beta-cristobalite SiO2 (I-42d), -0.8% isotropic strain within the (001) plane; r2SCANh; computed band gap: 7.49 eV; vs measured: unstrained SiO2 (amorphous, fused silica): band gap = 9.0 eV (298 K)
Ca2PbS3 (P-3m1); MS1; CBM effective mass: 0.38 mₑ
FeB (Cmcm); hybrid DFT (HSE06); DOS within ~0.2 eV of EF: 0.300 states/eV per atom; spin polarization P close to the Fermi level: -15.97 %; largest single-site spin moment (m_max): 2.825 μB; vs measured: FeB (Pnma): ordered moment = 1.1 μB (for Fe, 4 K, magnetisation)
ZrTaN2 (P-62m); PET-OMAD-S (machine-learned potential); elastic stiffness constant C44: 136.2 GPa; Hill-averaged Poisson ratio: 0.250; longitudinal acoustic velocity (polycrystalline average): 6.670 km/s; S-wave velocity of the polycrystalline material: 3.850 km/s; elastic Debye temperature θD: 567.3 K
beta-ZrSi; DFT (r2SCAN) (remark: doubtful); ⟨vF⟩: 4.994 10⁵ m/s
Ga4HgP4Se (R3m), -0.75% isotropic strain within the (0001) plane; hybrid DFT (HSE06); computed band gap: 1.66 eV
Al2Mg2Se3Te2 (P-3m1); LDA+U (remark: without LO-TO splitting); top zone-centre optical mode: 462 cm⁻¹
ordered In0.75Al0.25P0.25As0.75 (Pmm2), at 2 GPa; PET-OMat-S (machine-learned potential); lowest zone-center optical phonon frequency (negative if imaginary): 44.95 cm⁻¹
Ga4AlAs2Bi3 (Imm2); PET-OMat-S (machine-learned potential); formation energy per atom: -0.08 eV atom⁻¹
PbCaBa2Te4 (P2/m); DFT (r2SCAN); volume: 38.7 Å³ per atom
MoCr2Nb2Ta (Cmmm), +1.2% isotropic strain within the (010) plane; CHGNet 0.3.0 (machine-learned potential); energy relative to the unstrained structure: 3.197 meV per atom; average in-plane stress (tensile positive): 2.569 GPa
Pd2NiTi (P4/mmm), at 6 GPa; PET-OMat-S (machine-learned potential); volume: 13.6 Å³ per atom
ordered LiMgIn0.5Ga0.5O3 (C2); DFT (PBEsol); reciprocal of the direction-averaged inverse hole effective mass: 1.199 mₑ; VRH shear modulus G: 93.01 GPa; Hill-averaged Young's modulus: 228.0 GPa; highest zone-center phonon frequency of the computed cell: 591.9 cm⁻¹; E_mix (ref. LiMgInO3 and LiMgGaO3, both Imm2): 8.677 meV per atom; Hill-averaged Poisson ratio: 0.226
Au2Rb3CsHCl (Pm); DFT (PBEsol); bulk elastic modulus: 12 GPa
fluorite-type SrCl2, -1.6% axial strain in the [110] direction; PBEsol+D3(BJ); volume: 26.5 Å³ per atom; vs measured: unstrained SrCl2 (Fm-3m): volume = 28.23 Å³/atom (diffraction)
Au3La3Sb2AsH3 (R3); hybrid DFT (HSE06); volume: 20.1 Å³ per atom